First-principles data

MnFe₇ (space group Im-3m, cubic) was studied in r²SCAN, where its volume equals 12 Å³/atom.
Within r²SCAN, Sc3MgC4 (space group Immm) is found to have a volume of 12 Å³/atom.
Ba2AuBi (space group Fm-3m) was studied in r²SCAN, where its volume equals 36 Å³/atom.
Within r²SCAN, FeCoPt2 (space group P4/mmm) is found to have a volume of 14 Å³/atom.
HgCdTeS (space group R3m) was studied in r2SCAN+rVV10, where its volume equals 30 Å³/atom.
Within r²SCAN, Sc₅Zr₃N₈ (space group R-3m, rhombohedral) is found to have a volume of 12 Å³/atom.
Within r²SCAN, Ruddlesden–Popper Sr3V2O7 (space group I4/mmm) is found to have a volume of 12 Å³/atom.
Ga₂SnGeSe₆ (space group Fdd2, orthorhombic) was studied in r2SCAN+rVV10, where its volume equals 27 Å³/atom.
Within r²SCAN, Pd₃Se (space group Cmcm, orthorhombic) is found to have a volume of 17 Å³/atom.
CsLu₂Cu₃Se₅ (space group Cmcm, orthorhombic) was studied in r2SCAN+rVV10, where its volume equals 23 Å³/atom. In the lab, it shows a volume of 23.17 Å³/atom (diffraction).
LiFeAlH6 (space group P63) was studied in r²SCAN, where its volume equals 8 Å³/atom.
Within r2SCAN+U, NaCu(SO4)F (space group C2/c) is found to have a volume of 12 Å³/atom.
Within r²SCAN, V4AlC3 MAX phase (space group P63/mmc) is found to have a volume of 10 Å³/atom.
Within rev-vdW-DF2, HfSb (space group Cmcm, orthorhombic) is found to have a volume of 23 Å³/atom.
Within r²SCAN, CaRu3O12 (space group Cc) is found to have a volume of 19 Å³/atom.
Within r2SCAN+rVV10, Rb₂HgSnS₄ (space group C2, monoclinic) is found to have a volume of 29 Å³/atom.
Within HSE, monoclinic LiMnO2 (space group C2/m) is found to have a volume of 9 Å³/atom. In the lab, LiMnO2 (Pmmn) shows a volume of 9.17 Å³/atom (diffraction).
Within r²SCAN, cubic niobium-tin is found to have a volume of 19 Å³/atom. In experiments on it, the volume is 18.42 Å³/atom (diffraction).
Within r²SCAN, Ba₃(BO₃)P (space group P6₃/mmc, hexagonal) is found to have a volume of 22 Å³/atom. Measurements on it find a volume of 22.13 Å³/atom (diffraction).
Within r²SCAN, Zr2Cu2Be15 (space group R-3m) is found to have a volume of 10 Å³/atom.
Ti3Mn (space group Immm) was studied in r²SCAN, where its volume equals 15 Å³/atom.
Within r²SCAN, Ho₂Ru₃Ge₅ (space group Ibam, orthorhombic) is found to have a volume of 17 Å³/atom.
CrAlGe (space group F222, orthorhombic) was studied in r²SCAN, where its volume equals 14 Å³/atom.
Within r2SCAN+rVV10, Ca5Bi2Se2S6 (space group P-3m1) is found to have a volume of 25 Å³/atom.
CsBrO₄ (cesium perbromate) (space group I4₁/amd, tetragonal) was studied in r2SCAN+rVV10, where its volume equals 19 Å³/atom. Measurements on it find a volume of 20.42 Å³/atom (diffraction).
Within r²SCAN, Co9Ge4B2 (space group I-42m) is found to have a volume of 11 Å³/atom.
Within r²SCAN, WC-type ZrSe (space group P-6m2) is found to have a volume of 20 Å³/atom.
Within r²SCAN, MnB₄ (manganese tetraboride) (space group Im-3m, cubic) is found to have a volume of 9 Å³/atom. Experimentally, MnB4 (C2/m) has a volume of 7.33 Å³/atom (diffraction).
CaTh₃N₄ (space group Pm-3m, cubic) was studied in r2SCAN+rVV10, where its volume equals 17 Å³/atom.
RhPdAs (space group P4/nmm, tetragonal) was studied in r²SCAN, where its volume equals 16 Å³/atom.
LuSc(BO3)2 (space group R-3) was studied in r²SCAN, where its volume equals 11 Å³/atom.
ZrTi₃C₂ (space group P-3m1, trigonal) was studied in revTPSS, where its volume equals 14 Å³/atom.